Relaxed structures from a DFT study of Cr on Cd's site in CdS (F-43m)

They can include metastable forms and reference structures, such as a clean host or a free molecule. Learned potentials proposed many of the starting structures, and made any amorphous part.

A periodic cell (Cd63CrS64, charge +1, atomic moments summing to 2.6 μB), relaxed in r2SCAN:
128
Lattice="-11.755 0 11.755 0 11.755 11.755 -11.755 11.755 0" pbc="T T T"
Cd -8.844 8.859 0.029
Cd -2.916 0.035 2.921
Cd -5.881 2.942 2.94
Cd -8.814 5.878 2.94
Cd -2.931 5.858 2.932
Cd -5.862 8.795 2.945
Cd -11.724 8.857 2.919
Cd -11.756 14.666 2.935
Cd -8.775 11.713 2.984
S -4.402 4.397 4.407
S -7.344 7.337 4.412
S -10.279 10.28 4.434
S -13.208 13.212 4.418
Cd -8.814 2.943 5.871
Cd -5.875 5.867 5.88
Cd -14.689 8.826 5.877
Cd -8.807 8.793 5.898
Cd -2.943 8.796 5.863
Cd -5.878 11.749 5.877
Cd -17.632 11.753 5.878
Cd -11.747 11.751 5.909
Cd -14.693 14.697 5.886
Cd -8.817 14.7 5.889
S -4.406 7.339 7.349
S -16.163 13.218 7.348
S -13.218 16.166 7.348
S -7.349 4.397 7.352
S -10.29 7.328 7.359
S -13.225 10.28 7.356
S -7.344 10.28 7.352
S -10.28 13.228 7.356
Cd -8.837 0.035 8.835
Cd -14.696 5.887 8.815
Cd -8.822 5.858 8.826
Cd -17.636 8.826 8.822
Cd -11.752 8.815 8.822
Cd -5.887 8.797 8.816
Cd -0.027 8.861 8.843
Cd -2.981 11.72 8.772
Cd -14.69 11.76 8.821
Cd -8.816 11.752 8.82
Cd -17.626 14.697 8.818
Cd -11.756 14.697 8.823
Cd -5.889 14.702 8.816
Cd -14.692 17.634 8.819
Cd -8.825 17.649 8.825
S -10.302 4.369 10.302
S -13.223 7.34 10.287
S -7.353 7.33 10.293
S -16.157 10.28 10.286
S -10.285 10.283 10.288
S -4.42 10.286 10.285
S -19.097 13.211 10.3
S -13.223 13.224 10.288
S -7.35 13.229 10.284
S -16.163 16.166 10.292
S -10.283 16.166 10.286
S -13.214 19.11 10.295
Cd -2.907 8.862 11.731
Cr -11.758 0.092 11.752
Cd -11.755 5.884 11.755
Cd -14.689 8.815 11.758
Cd -8.819 8.815 11.753
Cd -17.606 11.751 11.762
Cd -11.754 11.756 11.756
Cd -5.902 11.753 11.751
Cd -20.581 14.662 11.755
Cd -14.689 14.696 11.754
Cd -8.819 14.697 11.758
Cd -2.936 14.669 11.752
Cd -17.625 17.639 11.766
Cd -11.753 17.621 11.757
S -13.059 22.208 13.075
S -13.207 4.369 13.209
S -16.153 7.329 13.22
S -10.286 7.34 13.224
S -19.083 10.282 13.23
S -13.224 10.283 13.224
S -7.352 10.281 13.225
S -22.102 13.042 13.168
S -16.158 13.228 13.228
S -10.285 13.225 13.224
S -4.409 13.213 13.212
S -19.123 16.141 13.219
S -13.225 16.166 13.227
S -7.344 16.165 13.221
S -16.128 19.144 13.208
S -10.292 19.108 13.22
Cd -8.815 5.885 14.694
Cd -11.758 8.815 14.689
Cd -5.874 8.826 14.689
Cd -14.692 11.752 14.691
Cd -8.818 11.76 14.69
Cd -17.624 14.7 14.693
Cd -11.752 14.697 14.689
Cd -14.685 17.649 14.686
S -22.043 16.144 16.145
S -13.209 19.142 16.132
S -16.132 22.056 16.134
S -13.218 7.33 16.155
S -16.162 10.281 16.163
S -10.284 10.28 16.155
S -19.101 13.234 16.166
S -13.228 13.229 16.156
S -7.344 13.218 16.164
S -16.159 16.181 16.156
S -10.289 16.165 16.165
S -19.101 19.112 16.162
Cd -8.821 8.825 17.633
Cd -11.761 11.752 17.603
Cd -14.694 14.701 17.619
Cd -23.5 17.64 17.64
Cd -17.633 17.642 17.632
Cd -11.763 17.641 17.626
S -13.227 10.285 19.084
S -16.167 13.236 19.098
S -10.3 13.213 19.096
S -13.224 16.148 19.116
S -19.108 16.182 19.108
S -22.056 19.144 19.136
S -16.165 19.113 19.102
S -19.132 22.056 19.131
Cd -11.757 14.671 20.57
S -16.147 16.147 22.044
S -13.169 13.06 22.092
S -19.136 19.143 22.058
S -22.195 22.209 22.202
Cd -17.641 17.642 23.501

A periodic cell (Cd26CrS27, charge +1, atomic moments summing to 2.6 μB), relaxed in r2SCAN with forces of up to 0.11 eV/Å left:
54
Lattice="-8.8163 0 8.8163 0 8.8163 8.8163 -8.8163 8.8163 0" pbc="T T T"
Cd -5.899 5.885 0.031
Cd -5.843 2.926 2.935
Cd -0.031 2.929 2.926
Cd -11.732 8.821 2.934
Cd -5.896 8.792 2.934
Cd -8.774 5.851 2.966
S -4.394 4.402 4.411
S -7.338 7.338 4.428
S -10.274 10.269 4.416
Cd -8.796 2.971 5.849
Cd -5.912 0.022 5.902
Cd -11.768 5.894 5.885
Cd -5.843 5.891 5.887
Cd -0.03 5.894 5.895
Cd -8.809 8.814 5.897
Cd -11.761 11.751 5.883
Cd -5.887 11.757 5.877
S -7.344 4.417 7.346
S -10.292 7.344 7.345
S -7.337 10.278 7.349
S -4.372 7.358 7.364
S -13.234 10.27 7.36
S -10.276 13.211 7.363
Cd -5.915 2.918 8.795
Cd -11.753 2.957 8.811
Cd -8.813 5.906 8.812
Cd -11.748 8.817 8.82
Cd -5.88 8.82 8.816
Cr -0.074 8.84 8.791
Cd -8.811 11.732 8.822
Cd -11.731 14.703 8.82
S -16.305 10.1 10.159
S -10.095 16.252 10.209
S -10.277 4.411 10.274
S -13.229 7.349 10.281
S -7.336 7.347 10.286
S -10.291 10.28 10.289
S -4.372 10.266 10.27
S -13.24 13.215 10.27
S -7.337 13.194 10.292
Cd -8.813 8.823 11.739
Cd -11.768 11.748 11.745
Cd -11.759 5.887 11.752
Cd -5.886 5.884 11.756
S -10.277 7.353 13.221
S -13.245 10.282 13.213
S -7.343 10.281 13.218
S -16.184 13.221 13.226
S -10.308 13.227 13.219
S -13.238 16.181 13.229
Cd -11.76 8.82 14.67
S -10.19 10.22 16.208
S -13.244 13.232 16.166
S -16.302 16.295 16.338

A periodic cell (Cd26CrS27, charge +2, net moment 2 μB), relaxed in HSE06:
54
Lattice="-8.8163 0 8.8163 0 8.8163 8.8163 -8.8163 8.8163 0" pbc="T T T"
Cd -2.963 2.968 0.069
Cd -5.857 5.864 0.058
Cd -5.873 2.951 2.943
Cd -2.947 5.881 2.946
Cd -2.959 0.066 2.96
Cd -0.067 2.969 2.961
Cd -8.759 5.858 2.963
Cd -5.861 8.764 2.955
S -4.407 4.405 4.41
S -7.354 7.354 4.414
S -10.275 10.275 4.417
Cd -5.852 0.067 5.853
Cd -8.75 2.962 5.86
Cd -2.942 2.951 5.873
Cd -11.745 5.887 5.886
Cd -5.871 5.88 5.87
Cd -0.059 5.864 5.856
Cd -8.815 8.821 5.906
Cd -2.961 8.761 5.857
Cd -5.885 11.751 5.884
S -10.287 7.343 7.345
S -7.345 10.285 7.346
S -7.354 4.416 7.355
S -4.414 7.354 7.356
S -13.213 10.275 7.356
S -10.275 13.217 7.356
Cd -5.855 2.966 8.749
Cd -8.816 5.914 8.816
Cd -2.958 5.864 8.758
Cd -11.726 8.821 8.817
Cd -5.906 8.822 8.815
Cd -8.816 11.734 8.816
Cr -8.813 17.612 8.818
S -16.35 10.106 10.098
S -10.118 16.333 10.119
S -10.277 4.418 10.279
S -7.343 7.344 10.289
S -13.218 7.355 10.279
S -10.286 10.285 10.287
S -4.416 10.275 10.279
S -13.223 13.219 10.278
S -7.355 13.217 10.278
Cd -5.885 5.889 11.745
Cd -8.817 8.822 11.726
Cd -11.748 11.751 11.747
S -10.278 7.356 13.219
S -13.225 10.278 13.224
S -7.354 10.275 13.217
S -16.168 13.221 13.225
S -10.279 13.215 13.229
S -13.222 16.166 13.225
S -13.223 13.219 16.17
S -16.327 16.333 16.33
S -10.096 10.1 16.358

A periodic cell (Cd26CrS27, charge +1, net moment 3 μB), relaxed in HSE06:
54
Lattice="-8.8163 0 8.8163 0 8.8163 8.8163 -8.8163 8.8163 0" pbc="T T T"
Cd -5.89 5.909 0.031
Cd -2.932 0.048 2.937
Cd -5.878 2.949 2.934
Cd -2.931 5.845 2.929
Cd -8.783 5.906 2.935
Cd -8.822 11.744 2.947
Cd -5.837 8.769 2.984
S -4.405 4.391 4.411
S -7.34 7.334 4.436
S -10.272 10.276 4.423
Cd -2.98 8.777 5.832
Cd -5.884 0.048 5.878
Cd -2.934 2.95 5.884
Cd -5.881 5.845 5.891
Cd -11.755 5.89 5.879
Cd -0.032 5.911 5.886
Cd -8.81 8.815 5.902
Cd -5.888 11.771 5.887
S -4.421 7.338 7.345
S -7.361 4.368 7.361
S -10.283 7.335 7.352
S -13.216 10.275 7.358
S -7.343 10.289 7.351
S -10.275 13.231 7.356
Cr -8.819 0.077 8.815
Cd -8.816 5.88 8.816
Cd -2.923 5.91 8.789
Cd -11.738 8.815 8.821
Cd -5.893 8.815 8.812
Cd -14.692 11.739 8.811
Cd -2.947 11.746 8.816
Cd -8.815 11.753 8.818
S -10.131 16.316 10.149
S -16.215 10.107 10.239
S -10.27 4.369 10.272
S -13.204 7.336 10.291
S -7.347 7.335 10.282
S -10.286 10.289 10.285
S -4.413 10.277 10.276
S -13.218 13.235 10.27
S -7.352 13.229 10.282
Cd -8.821 8.816 11.731
Cd -11.748 11.771 11.742
Cd -5.878 5.889 11.751
S -10.289 7.338 13.202
S -13.226 10.307 13.222
S -7.358 10.278 13.212
S -16.174 13.238 13.231
S -10.278 13.238 13.216
S -13.224 16.183 13.224
Cd -8.815 11.747 14.681
S -10.24 10.128 16.205
S -13.234 13.239 16.175
S -16.305 16.317 16.312

A periodic cell (Cd26CrS27, net moment 4 μB), relaxed in HSE06:
54
Lattice="-8.8163 0 8.8163 0 8.8163 8.8163 -8.8163 8.8163 0" pbc="T T T"
Cd -5.898 5.883 0.015
Cd -5.86 2.913 2.947
Cd -8.79 5.874 2.934
Cd -2.952 5.89 2.942
S -4.405 4.393 4.411
S -7.337 7.348 4.407
S -10.276 10.275 4.397
Cd -8.823 2.957 5.886
Cd -11.761 5.897 5.874
Cd -5.864 5.89 5.874
Cd -0.028 5.874 5.881
Cd -8.812 8.819 5.875
Cd -11.77 11.727 5.871
S -7.344 4.422 7.345
S -10.287 7.351 7.348
S -4.391 7.351 7.343
S -7.339 10.278 7.344
S -10.292 13.186 7.341
S -13.247 10.272 7.359
Cd -11.734 2.951 8.801
Cd -5.899 2.951 8.828
Cd -8.816 5.892 8.816
Cd -2.918 5.883 8.799
Cd -11.762 8.819 8.821
Cd -5.869 8.82 8.813
Cd -8.815 11.745 8.817
Cr -8.812 17.598 8.82
S -16.224 10.264 10.245
S -10.183 16.172 10.207
S -10.289 4.422 10.288
S -13.239 7.35 10.29
S -7.344 7.351 10.286
S -10.29 10.278 10.291
S -4.382 10.273 10.276
S -13.22 13.235 10.282
S -7.336 13.188 10.295
Cd -8.814 2.958 11.747
Cd -14.72 8.853 11.736
Cd -11.708 17.619 11.715
Cd -5.872 5.896 11.757
Cd -8.82 8.82 11.759
Cd -11.759 11.766 11.754
S -10.294 7.348 13.227
S -13.223 10.287 13.226
S -7.353 10.277 13.238
S -16.161 13.235 13.229
S -10.287 13.235 13.221
S -13.224 16.19 13.225
Cd -11.728 8.854 14.713
Cd -14.692 11.766 14.693
Cd -14.741 17.619 14.734
S -10.222 10.261 16.209
S -13.228 13.235 16.167
S -16.264 16.17 16.242

A periodic cell (Cd26CrS27, charge -1, net moment 5 μB), relaxed in HSE06:
54
Lattice="-8.8163 0 8.8163 0 8.8163 8.8163 -8.8163 8.8163 0" pbc="T T T"
Cr -8.817 8.814 0.003
S -4.407 4.404 4.409
S -7.344 7.345 4.401
S -10.284 10.283 4.403
Cd -5.877 5.893 5.876
Cd -8.814 8.821 5.864
Cd -11.754 11.752 5.877
S -7.343 4.409 7.343
S -10.285 7.346 7.348
S -4.399 7.344 7.345
S -13.23 10.283 7.346
S -7.342 10.281 7.345
S -10.286 13.215 7.346
Cd -8.817 5.874 8.816
Cd -11.77 8.821 8.818
Cd -5.862 8.821 8.815
Cd -14.727 11.736 8.844
Cd -8.816 11.763 8.817
Cd -11.725 14.722 8.841
S -16.204 10.255 10.243
S -10.287 4.408 10.29
S -13.232 7.344 10.289
S -7.346 7.346 10.287
S -10.288 10.281 10.29
S -4.399 10.283 10.288
S -13.225 13.222 10.281
S -7.344 13.216 10.289
S -10.256 16.183 10.257
Cd -14.729 8.863 11.72
Cd -17.603 11.734 11.721
Cd -8.842 14.724 11.726
Cd -11.721 17.607 11.722
Cd -11.755 5.892 11.755
Cd -8.818 8.821 11.769
Cd -11.764 11.77 11.765
Cd -5.878 11.753 11.754
Cd -14.689 14.695 11.761
S -10.286 7.343 13.233
S -13.223 10.277 13.226
S -7.346 10.284 13.231
S -16.168 13.221 13.224
S -10.278 13.222 13.227
S -13.224 16.167 13.225
Cd -11.719 8.864 14.729
Cd -8.847 11.734 14.727
Cd -14.685 11.77 14.685
Cd -17.607 14.723 14.723
Cd -11.762 14.696 14.687
Cd -14.729 17.607 14.727
S -10.24 10.251 16.21
S -13.221 13.222 16.17
S -16.192 16.183 16.194
Cd -11.721 11.735 17.602
Cd -14.723 14.723 17.606

A periodic cell (Cd26CrS27, charge +4), relaxed in HSE06 with forces of up to 0.11 eV/Å left:
54
Lattice="-8.8163 0 8.8163 0 8.8163 8.8163 -8.8163 8.8163 0" pbc="T T T"
Cd -5.809 5.807 0.119
Cd -3.106 3.103 0.163
Cd -5.875 2.935 2.941
Cd -2.943 5.874 2.945
Cd -3.024 0.119 3.028
Cd -8.695 5.794 3.021
Cd -0.153 3.082 3.083
Cd -5.758 8.672 3.06
S -4.405 4.391 4.412
S -7.364 7.355 4.427
S -10.26 10.253 4.424
Cd -8.658 3.084 5.73
Cd -3.091 8.661 5.729
Cd -5.779 0.119 5.783
Cd -0.121 5.801 5.801
Cd -11.737 5.91 5.893
Cd -5.871 5.872 5.875
Cd -8.809 8.815 5.939
Cd -5.91 11.747 5.902
Cd -11.752 11.752 5.88
S -10.288 7.341 7.344
S -7.345 10.286 7.347
S -7.367 4.416 7.373
S -4.423 7.358 7.369
S -13.208 10.253 7.371
S -10.265 13.203 7.369
Cd -5.732 3.078 8.667
Cd -3.011 5.802 8.699
Cd -8.815 5.949 8.815
Cd -11.693 8.815 8.823
Cd -5.939 8.818 8.81
Cd -8.815 11.704 8.819
Cr -8.807 17.599 8.82
S -16.443 9.985 10.001
S -10.03 16.403 10.034
S -10.262 4.42 10.262
S -7.341 7.341 10.29
S -13.207 7.358 10.269
S -10.286 10.286 10.289
S -4.42 10.252 10.264
S -13.209 13.239 10.304
S -7.363 13.201 10.272
Cd -5.892 5.909 11.736
Cd -8.82 8.817 11.692
Cd -11.729 11.746 11.726
S -10.266 7.361 13.209
S -13.233 10.326 13.217
S -7.367 10.252 13.212
S -16.143 13.242 13.236
S -10.306 13.234 13.214
S -13.22 16.153 13.222
S -13.245 13.247 16.138
S -16.408 16.399 16.417
S -9.984 9.973 16.462

A periodic cell (Cd26CrS27, charge -2), relaxed in HSE06:
54
Lattice="-8.8163 0 8.8163 0 8.8163 8.8163 -8.8163 8.8163 0" pbc="T T T"
Cd -5.878 2.937 2.939
S -4.406 4.401 4.409
S -7.344 7.348 4.401
S -10.284 10.276 4.404
Cd -5.878 5.883 5.877
Cd -8.814 8.817 5.878
Cd -11.755 11.754 5.879
S -7.345 4.397 7.345
S -10.284 7.339 7.349
S -4.401 7.347 7.345
S -13.23 10.274 7.348
S -7.345 10.283 7.349
S -10.282 13.228 7.349
Cr -8.819 0.017 8.816
Cd -8.816 5.87 8.816
Cd -2.906 5.917 8.825
Cd -11.756 8.817 8.818
Cd -5.875 8.818 8.816
Cd -14.721 11.725 8.829
Cd -8.815 11.76 8.817
S -16.274 10.167 10.169
S -10.15 16.276 10.155
S -10.286 4.397 10.29
S -13.233 7.349 10.288
S -7.346 7.338 10.286
S -10.285 10.283 10.287
S -4.402 10.275 10.289
S -13.225 13.226 10.266
S -7.347 13.227 10.285
Cd -14.717 8.846 11.733
Cd -17.616 11.723 11.728
Cd -8.825 14.729 11.727
Cd -11.709 17.612 11.712
Cd -11.756 5.884 11.754
Cd -8.818 8.817 11.756
Cd -11.757 11.769 11.755
Cd -14.688 14.696 11.76
S -10.287 7.347 13.233
S -13.223 10.295 13.226
S -7.346 10.274 13.231
S -16.181 13.226 13.224
S -10.272 13.225 13.226
S -13.223 16.186 13.223
Cd -11.732 8.845 14.717
Cd -8.832 11.727 14.717
Cd -14.693 11.769 14.694
Cd -17.622 14.735 14.727
Cd -11.761 14.696 14.689
Cd -14.737 17.611 14.735
S -13.22 13.223 16.182
S -10.172 10.173 16.275
S -16.293 16.281 16.301
Cd -11.728 11.725 17.62
Cd -14.723 14.73 17.623

A periodic cell (Cd26CrS27, charge +4, net moment 4 μB), relaxed in HSE06:
54
Lattice="-8.8163 0 8.8163 0 8.8163 8.8163 -8.8163 8.8163 0" pbc="T T T"
Cd -5.871 5.87 0.041
Cd -2.949 2.956 0.056
Cd -5.874 2.944 2.94
Cd -8.776 5.867 2.948
Cd -2.943 5.883 2.941
Cd -5.875 8.777 2.942
Cd -2.951 0.051 2.957
Cd -0.054 2.958 2.955
S -4.407 4.409 4.409
S -7.354 7.351 4.412
S -10.28 10.277 4.415
Cd -5.859 0.052 5.862
Cd -2.939 2.943 5.878
Cd -8.762 2.956 5.866
Cd -5.874 5.883 5.875
Cd -0.043 5.867 5.866
Cd -8.819 8.828 5.882
Cd -2.943 8.772 5.873
S -10.287 7.344 7.348
S -7.353 4.419 7.354
S -4.41 7.351 7.355
S -13.219 10.277 7.351
S -7.345 10.277 7.352
S -10.278 13.217 7.353
Cd -5.864 2.955 8.762
Cd -8.815 5.91 8.817
Cd -2.948 5.867 8.774
Cd -11.751 8.828 8.811
Cd -5.884 8.829 8.82
Cd -8.819 11.751 8.813
Cr -8.812 17.613 8.82
S -16.346 10.11 10.102
S -10.12 16.332 10.119
S -10.278 4.421 10.28
S -7.341 7.345 10.288
S -13.222 7.352 10.28
S -10.283 10.277 10.286
S -4.41 10.277 10.283
S -13.225 13.215 10.275
S -7.352 13.214 10.282
Cd -8.815 8.829 11.746
Cd -5.873 5.887 11.759
Cd -11.76 11.76 11.754
S -10.277 7.352 13.219
S -13.223 10.268 13.227
S -7.349 10.277 13.219
S -16.169 13.217 13.224
S -10.276 13.215 13.228
S -13.223 16.168 13.225
Cd -14.693 11.761 14.689
Cd -11.76 14.704 14.687
S -13.222 13.216 16.178
S -16.328 16.333 16.33
S -10.099 10.104 16.353

A periodic cell (Cd26CrS27, charge -2, net moment 4 μB), relaxed in HSE06:
54
Lattice="-8.8163 0 8.8163 0 8.8163 8.8163 -8.8163 8.8163 0" pbc="T T T"
Cd -5.874 2.932 2.942
S -4.407 4.404 4.409
S -7.342 7.345 4.395
S -10.285 10.285 4.402
Cd -2.942 2.933 5.873
Cd -5.874 5.897 5.871
Cd -8.813 8.818 5.862
S -7.339 4.415 7.34
S -10.287 7.349 7.346
S -4.393 7.343 7.342
S -13.232 10.285 7.345
S -7.34 10.278 7.345
S -10.288 13.21 7.343
Cd -8.816 5.876 8.816
Cd -11.774 8.818 8.819
Cd -5.856 8.819 8.813
Cd -14.728 11.738 8.842
Cd -8.816 11.756 8.817
Cd -11.723 14.718 8.837
Cr -8.816 17.626 8.819
S -16.212 10.254 10.235
S -10.291 4.415 10.294
S -13.237 7.343 10.291
S -7.343 7.349 10.288
S -10.29 10.278 10.291
S -4.397 10.284 10.29
S -13.226 13.223 10.278
S -7.342 13.21 10.291
S -10.25 16.185 10.25
Cd -14.733 8.867 11.716
Cd -17.605 11.737 11.72
Cd -8.839 14.719 11.723
Cd -11.716 17.607 11.719
Cd -11.761 5.896 11.76
Cd -8.819 8.818 11.771
Cd -11.763 11.766 11.764
Cd -14.686 14.699 11.763
S -10.289 7.343 13.237
S -13.224 10.274 13.225
S -7.345 10.284 13.234
S -16.17 13.224 13.223
S -10.277 13.222 13.228
S -13.223 16.178 13.226
Cd -11.716 8.868 14.731
Cd -8.845 11.735 14.729
Cd -14.685 11.765 14.685
Cd -17.611 14.72 14.726
Cd -11.762 14.696 14.686
Cd -14.732 17.608 14.732
S -10.233 10.25 16.217
S -13.221 13.222 16.173
S -16.198 16.185 16.201
Cd -11.719 11.736 17.606
Cd -14.725 14.718 17.61

A periodic cell (Cd26CrS27, charge +2, net moment 2 μB), relaxed in DD-RSH-CAM:
54
Lattice="-8.8163 0 8.8163 0 8.8163 8.8163 -8.8163 8.8163 0" pbc="T T T"
Cd -2.962 2.968 0.067
Cd -5.854 5.861 0.061
Cd -5.873 2.951 2.944
Cd -2.946 5.881 2.946
Cd -2.964 0.071 2.964
Cd -0.066 2.969 2.96
Cd -8.756 5.856 2.967
Cd -5.861 8.766 2.956
S -4.407 4.406 4.409
S -7.352 7.355 4.414
S -10.274 10.276 4.418
Cd -5.848 0.072 5.849
Cd -8.752 2.962 5.861
Cd -2.942 2.95 5.873
Cd -11.744 5.885 5.887
Cd -5.871 5.88 5.87
Cd -0.062 5.862 5.853
Cd -8.814 8.82 5.906
Cd -2.96 8.764 5.857
Cd -5.884 11.75 5.884
S -10.287 7.343 7.345
S -7.344 10.286 7.346
S -7.354 4.417 7.354
S -4.414 7.355 7.354
S -13.212 10.276 7.357
S -10.276 13.217 7.356
Cd -5.855 2.967 8.75
Cd -8.816 5.913 8.816
Cd -2.962 5.862 8.755
Cd -11.726 8.82 8.818
Cd -5.906 8.822 8.815
Cd -8.816 11.733 8.816
Cr -8.813 17.612 8.818
S -16.34 10.113 10.108
S -10.13 16.324 10.131
S -10.278 4.419 10.279
S -7.343 7.344 10.289
S -13.217 7.356 10.281
S -10.287 10.286 10.288
S -4.417 10.276 10.277
S -13.222 13.22 10.279
S -7.354 13.216 10.279
Cd -5.886 5.887 11.744
Cd -8.818 8.822 11.726
Cd -11.749 11.749 11.748
S -10.28 7.357 13.218
S -13.225 10.277 13.224
S -7.355 10.277 13.216
S -16.168 13.221 13.225
S -10.279 13.215 13.228
S -13.222 16.163 13.225
S -13.224 13.22 16.17
S -10.107 10.107 16.348
S -16.315 16.324 16.319

A periodic cell (Cd26CrS27, charge +1, net moment 3 μB), relaxed in DD-RSH-CAM with forces of up to 0.14 eV/Å left:
54
Lattice="-8.8163 0 8.8163 0 8.8163 8.8163 -8.8163 8.8163 0" pbc="T T T"
Cd -5.888 5.904 0.031
Cd -2.93 0.044 2.935
Cd -5.878 2.949 2.934
Cd -2.931 5.844 2.929
Cd -8.783 5.902 2.936
Cd -5.831 8.762 2.989
Cd -8.823 11.746 2.951
S -4.405 4.392 4.411
S -7.341 7.333 4.437
S -10.273 10.276 4.423
Cd -2.985 8.77 5.827
Cd -5.886 0.044 5.881
Cd -2.934 2.949 5.884
Cd -5.881 5.844 5.891
Cd -11.756 5.891 5.878
Cd -0.03 5.908 5.886
Cd -8.811 8.815 5.903
Cd -5.889 11.772 5.888
S -4.422 7.337 7.347
S -7.361 4.369 7.361
S -10.284 7.335 7.351
S -13.216 10.275 7.357
S -7.343 10.289 7.351
S -10.275 13.23 7.355
Cr -8.821 0.09 8.813
Cd -8.816 5.88 8.816
Cd -2.924 5.907 8.79
Cd -11.738 8.815 8.82
Cd -5.893 8.815 8.813
Cd -14.688 11.741 8.81
Cd -8.815 11.753 8.817
Cd -2.952 11.751 8.819
S -16.203 10.117 10.249
S -10.132 16.307 10.15
S -10.27 4.37 10.272
S -13.203 7.335 10.29
S -7.347 7.335 10.282
S -10.286 10.289 10.284
S -4.413 10.277 10.277
S -13.218 13.237 10.271
S -7.352 13.228 10.282
Cd -8.82 8.816 11.731
Cd -11.747 11.772 11.741
Cd -5.877 5.89 11.752
S -10.288 7.336 13.201
S -13.226 10.31 13.222
S -7.357 10.278 13.212
S -16.173 13.239 13.231
S -10.279 13.239 13.216
S -13.224 16.184 13.224
Cd -8.812 11.75 14.677
S -10.255 10.143 16.192
S -13.233 13.24 16.173
S -16.302 16.307 16.314

A periodic cell (Cd26CrS27, net moment 4 μB), relaxed in DD-RSH-CAM:
54
Lattice="-8.8163 0 8.8163 0 8.8163 8.8163 -8.8163 8.8163 0" pbc="T T T"
Cd -5.894 5.878 0.015
Cd -5.859 2.912 2.948
Cd -8.79 5.87 2.938
Cd -2.953 5.889 2.942
S -4.406 4.393 4.411
S -7.337 7.347 4.408
S -10.277 10.275 4.399
Cd -8.819 2.961 5.88
Cd -11.761 5.898 5.874
Cd -5.863 5.889 5.874
Cd -0.027 5.87 5.878
Cd -8.812 8.819 5.875
Cd -11.77 11.727 5.871
S -7.343 4.424 7.345
S -10.287 7.351 7.348
S -4.393 7.351 7.343
S -7.339 10.278 7.344
S -10.293 13.185 7.34
S -13.246 10.272 7.358
Cd -11.741 2.955 8.805
Cd -5.893 2.955 8.824
Cd -8.817 5.893 8.816
Cd -2.922 5.878 8.799
Cd -11.762 8.819 8.82
Cd -5.869 8.82 8.814
Cd -8.815 11.745 8.818
Cr -8.813 17.594 8.82
S -10.207 16.159 10.229
S -10.289 4.424 10.288
S -13.238 7.35 10.29
S -7.344 7.352 10.286
S -16.209 10.28 10.258
S -10.29 10.278 10.29
S -4.384 10.274 10.277
S -13.22 13.235 10.285
S -7.336 13.186 10.296
Cd -14.715 8.85 11.741
Cd -11.716 17.62 11.722
Cd -8.817 2.962 11.753
Cd -5.872 5.897 11.757
Cd -8.819 8.82 11.758
Cd -11.758 11.765 11.753
S -10.294 7.348 13.226
S -13.223 10.29 13.226
S -7.353 10.277 13.236
S -16.158 13.235 13.228
S -10.29 13.235 13.221
S -13.224 16.185 13.225
Cd -11.733 8.85 14.709
Cd -14.693 11.766 14.694
Cd -14.733 17.62 14.726
S -10.237 10.277 16.196
S -13.227 13.235 16.164
S -16.239 16.158 16.22

A periodic cell (Cd26CrS27, charge -1, net moment 5 μB), relaxed in DD-RSH-CAM:
54
Lattice="-8.8163 0 8.8163 0 8.8163 8.8163 -8.8163 8.8163 0" pbc="T T T"
Cr -8.817 8.813 0.003
S -4.407 4.404 4.409
S -7.343 7.345 4.403
S -10.284 10.285 4.404
Cd -2.939 2.936 5.876
Cd -5.877 5.892 5.875
Cd -8.815 8.821 5.864
S -7.342 4.412 7.343
S -10.285 7.346 7.348
S -4.401 7.344 7.344
S -13.229 10.285 7.346
S -7.342 10.281 7.345
S -10.287 13.214 7.345
Cd -8.817 5.873 8.816
Cd -11.77 8.82 8.818
Cd -5.862 8.82 8.815
Cd -14.725 11.738 8.843
Cd -8.816 11.763 8.817
Cd -11.728 14.72 8.84
S -10.288 4.411 10.291
S -13.23 7.343 10.29
S -7.346 7.346 10.286
S -16.189 10.269 10.259
S -10.288 10.281 10.29
S -4.401 10.285 10.288
S -13.225 13.222 10.282
S -7.343 13.215 10.29
S -10.272 16.168 10.273
Cd -14.727 8.861 11.722
Cd -17.604 11.737 11.723
Cd -8.841 14.721 11.728
Cd -11.724 17.608 11.725
Cd -11.756 5.891 11.756
Cd -8.818 8.821 11.769
Cd -11.763 11.769 11.764
Cd -5.877 11.753 11.755
Cd -14.689 14.695 11.76
S -10.287 7.343 13.232
S -13.223 10.277 13.226
S -7.345 10.285 13.23
S -16.167 13.222 13.224
S -10.279 13.223 13.227
S -13.224 16.166 13.225
Cd -11.721 8.861 14.727
Cd -8.845 11.736 14.726
Cd -14.685 11.769 14.686
Cd -17.608 14.721 14.721
Cd -11.761 14.696 14.687
Cd -14.726 17.608 14.724
S -10.255 10.265 16.194
S -13.221 13.222 16.17
S -16.177 16.169 16.178
Cd -11.722 11.737 17.604
Cd -14.721 14.721 17.608

A periodic cell (Cd26CrS27, charge +4), relaxed in DD-RSH-CAM:
54
Lattice="-8.8163 0 8.8163 0 8.8163 8.8163 -8.8163 8.8163 0" pbc="T T T"
Cd -5.807 5.805 0.122
Cd -3.102 3.099 0.161
Cd -5.876 2.935 2.94
Cd -2.943 5.874 2.944
Cd -3.024 0.121 3.028
Cd -8.693 5.792 3.023
Cd -0.152 3.079 3.08
Cd -5.76 8.673 3.058
S -4.405 4.392 4.411
S -7.364 7.357 4.428
S -10.26 10.253 4.425
Cd -8.659 3.08 5.734
Cd -3.087 8.663 5.732
Cd -5.779 0.121 5.783
Cd -0.123 5.799 5.8
Cd -11.737 5.909 5.893
Cd -5.872 5.872 5.875
Cd -8.81 8.815 5.939
Cd -5.909 11.748 5.902
Cd -11.751 11.752 5.88
S -10.289 7.341 7.344
S -7.345 10.286 7.346
S -7.368 4.417 7.373
S -4.423 7.36 7.369
S -13.207 10.254 7.372
S -10.264 13.203 7.369
Cd -5.735 3.075 8.668
Cd -3.012 5.801 8.697
Cd -8.815 5.948 8.815
Cd -11.692 8.815 8.822
Cd -5.94 8.817 8.812
Cd -8.815 11.702 8.819
Cr -8.807 17.601 8.82
S -16.453 9.977 9.991
S -10.018 16.415 10.022
S -10.262 4.42 10.262
S -7.341 7.341 10.29
S -13.206 7.359 10.269
S -10.287 10.286 10.289
S -4.421 10.253 10.264
S -13.21 13.239 10.305
S -7.364 13.201 10.271
Cd -5.892 5.908 11.737
Cd -8.82 8.817 11.692
Cd -11.729 11.746 11.726
S -10.266 7.363 13.208
S -13.233 10.327 13.217
S -7.367 10.252 13.211
S -16.143 13.242 13.235
S -10.307 13.233 13.216
S -13.219 16.153 13.221
S -13.245 13.247 16.138
S -16.42 16.413 16.428
S -9.976 9.965 16.471
